{"compound": "Pd2Ni5", "space_group": "C2/m", "system": "(100) facet, 12.0 Å film", "method": "GGA-PBEsol", "work function [eV]": 4.8}
{"compound": "RuTe2", "space_group": "Pa-3", "system": "In substituting for Ru, 12.5% In", "method": "GGA-PBEsol", "density of states within about 0.4 eV of the Fermi level [states/eV per atom]": 0.292}
{"compound": "boron subarsenide (B6As)", "system": "neutral antisite B on the As sublattice, 28-atom cell, As-rich", "method": "PET-OMat-S+D3(BJ) (machine-learned potential)", "formation energy [eV]": 2.9}
{"compound": "Heusler MnNi2Sn", "space_group": "Fm-3m", "method": "GGA-PBEsol", "lattice constant a [Å]": 5.961, "density [g/cm³]": 9.128, "mean distance to the nearest neighbour [Å]": 2.581, "shortest distance between two atoms [Å]": 2.581, "experiment": "a = 6.05 Å (L2_1 Heusler)"}
{"compound": "rock salt tantalum(IV) carbide", "space_group": "Fm-3m", "system": "neutral Ta vacancy, 32-atom cell, Ta-rich", "method": "GGA-PBE", "formation energy [eV]": 4.1}
{"compound": "diaspore (HAlO2)", "system": "(010) facet, 4.3 Å film", "method": "PBE0@PBE", "calculated smallest direct gap [eV]": 6.532}
{"compound": "Fe6CoPdNi2", "space_group": "P4mm", "system": "Ga replacing Fe (site 6 of 6), 16.7% Ga", "method": "r²SCAN", "lattice constant a [Å]": 2.646, "lattice constant c [Å]": 17.35, "mean distance from the doped site to its 14 nearest neighbours [Å]": 2.773, "change in volume per atom [%]": 1.775}
{"compound": "K2Hg2BiSb", "space_group": "P-6m2", "system": "neutral antisite Hg on the Bi sublattice, 24-atom cell", "method": "GGA-PBEsol", "remark": "doubtful", "net spin moment of the cell [μB]": 0.333, "largest spin moment on one atom [μB]": 0.022}
{"compound": "lanthanum yttriate", "space_group": "P3m1", "system": "Zr replacing Y, 16.7% Zr", "method": "GGA-PBEsol", "net spin moment of the cell [μB]": 1, "largest spin moment on one atom [μB]": 0.077}
{"compound": "CuGaSSe", "space_group": "Cc", "method": "DFT-LDA", "calculated smallest direct gap [eV]": 0.288, "experiment": "CuGaSSe (I-42d): band gap 2.08 eV (experimental value quoted from Samanta)"}
{"compound": "Sr2BN2Br", "space_group": "R-3m", "system": "neutral N vacancy, 24-atom cell, from the pure elements", "method": "r²SCAN", "remark": "doubtful: it includes the strain energy of another functional's geometry", "formation energy [eV]": 4.3}
{"compound": "YInSc5N7", "space_group": "Cm", "method": "PET-MAD-S 1.6+D3(BJ) (machine-learned potential)", "volume [Å³ per atom]": 12}